First-principles data

MgPb4Te4Se (C2/m) | HSE06 | atomic volume 32 A^3/atom
SrMgAg2In2 (P-3m1), [1-100]–[0001] shear strain: +1.5% | r²SCAN | mean nearest-neighbour (NN) spacing 2.927 Å | minimum first-shell distance around Ag 2.761 Å | maximum first-shell bond length around silver 3.060 Å
TaGeAs (P3212) | OFR2 | formation energy -0.1 eV per atom
LiNb3O8 (C2/c) | r²SCAN (remark: without LO-TO splitting) | maximum zone-center phonon frequency (no LO-TO splitting) 891 cm⁻¹
β1-PdZn | PET-OMAD-S (machine-learned potential) | atomic volume 14 A^3/atom [measured: volume = 14.06 Å³/atom (diffraction)]
ScNb2Mn3 (P4/mmm) | PET-OMat-S (machine-learned potential) | min. optical phonon freq. at Γ (imag. as negative) 88.88 cm⁻¹
Sc2GeSe (R-3m) | r²SCAN | atomic volume 21 A^3/atom
SnSe2 (I-42d), -4.5% strain along [110], no Poisson relaxation | HSE06 (remark: without LO-TO splitting) | maximum zone-center phonon frequency (no LO-TO splitting) 251 cm⁻¹
Sn3SeS5 (R3), uniaxially strained by -0.75% along [11-20] | r2SCAN+D3(BJ) (remark: without LO-TO splitting) | maximum zone-center phonon frequency (no LO-TO splitting) 338 cm⁻¹
Sr2GeO4 (I4/mmm) | RPA@r2SCAN | formation energy -2.7 eV per atom
NaBi2TaO6 (R3) | HSEsol | computed min. direct gap 4.298 eV
HfSiO4 (I-4m2) | r²SCAN | min. optical phonon freq. at Γ (imag. as negative) 126.9 cm⁻¹
AgCuZn2 (P4/mmm) | GGA-PBEsol (remark: without LO-TO splitting) | maximum zone-center phonon frequency (no LO-TO splitting) 193 cm⁻¹
ordered In0.5Ga0.5N (R-3m), pressurized to 3 GPa | r²SCAN | a 3.128 Å | lattice parameter c 15.41 Å | D_calc 8.108 g cm⁻³ | mean nearest-neighbour (NN) spacing 2.183 Å | minimum first-shell distance around In 2.288 Å | maximum first-shell bond length around indium 2.288 Å
ordered Mo0.5W0.5SeTe (P3m1) | MS-PBEl (remark: doubtful: it includes the strain energy of another functional's geometry) | formation energy -0.3 eV per atom
Ru2GaAl (Fm-3m) | GGA-PBEsol | B0 226 GPa
ordered Sc0.5In0.25Al0.25N (C2/m) | GGA-PBEsol | min. optical phonon freq. at Γ (imag. as negative) 149.8 cm⁻¹ | average electronic part of the relative permittivity 8.442 | Tr(κL)/3 at room temperature 8.367 W/(m·K) | directionally averaged lattice thermal conductivity at room temperature without isotope scattering 8.371 W/(m·K) | long-wavelength refractive index n∞ averaged over polarisation directions 2.905
Na2PdO2 (Cmc2_1) | MACE-MPA-0 (machine-learned potential) | atomic volume 14 A^3/atom
Hf2VMo2 (R-3m), uniaxially strained by +3.6% along [11-20] | r2SCAN+rVV10 | near-Fermi-level density of states (DOS, window half-width ≈ 0.2 eV) 1.016 states/eV per atom
BaAl2H2 (P-3m1) | mBEEF | formation energy -0.4 eV per atom
SrCaPt2Ga (Imm2), (010) in-plane biaxial strain of -1% | GGA-PBEsol | min. optical phonon freq. at Γ (imag. as negative) 86.22 cm⁻¹
Ra3SrS4 (Cmmm) | GGA-PBEsol | atomic volume 33 A^3/atom
MgY2Ag (P4/mmm) | optB88-vdW | atomic volume 25 A^3/atom
TaSiAs (P4/nmm) | LDA | atomic volume 16 A^3/atom [measured: volume = 16.03 Å³/atom (diffraction)]
B1 AlN, (001) in-plane biaxial strain of -1.2% | GGA-PBEsol | strain energy per atom 3.892 meV per atom | mean biaxial stress (tension positive) -6.436 GPa
Pt2Cu3 (R-3m), +2.4% biaxial strain in the (0001) plane | r2SCAN+D3(BJ) | near-Fermi-level density of states (DOS, window half-width ≈ 0.2 eV) 0.377 states/eV per atom | strain energy per atom 16.15 meV per atom | mean biaxial stress (tension positive) 7.827 GPa
SnZrSiGeO7 (P1) | HSE03 | ΘD (elastic) 487.4 K
CdHg2Be2O5 (R3m) | r²SCAN | formation energy -1.2 eV per atom
LaRuBiO6 (P312) | GGA-PBEsol | B0 124 GPa
Mg5Zn2O7 (I4/mmm), at 5 GPa | TASK | computed min. direct gap 5.651 eV
Mg2GeO4 (Fd-3m), uniaxially strained by -1.5% along [001] | HISS | computed min. direct gap 6.657 eV | strain energy per atom 1.696 meV per atom | tension-positive uniaxial stress -3.650 GPa [measured: Mg2GeO4 (spinel, Fd-3m): optical gap = 5.1 eV (film, spectroscopic ellipsometry)]
NaCuAl2O4 (R-3m), (2,2) superlattice | r²SCAN | D_calc 4.574 g cm⁻³ | mean nearest-neighbour (NN) spacing 2.021 Å | a 2.834 Å | lattice parameter c 64.03 Å | mean interatomic distance between sodium and its 6 nearest neighbouring atoms 2.315 Å | mean interatomic distance between copper and its 6 nearest neighbouring atoms 2.364 Å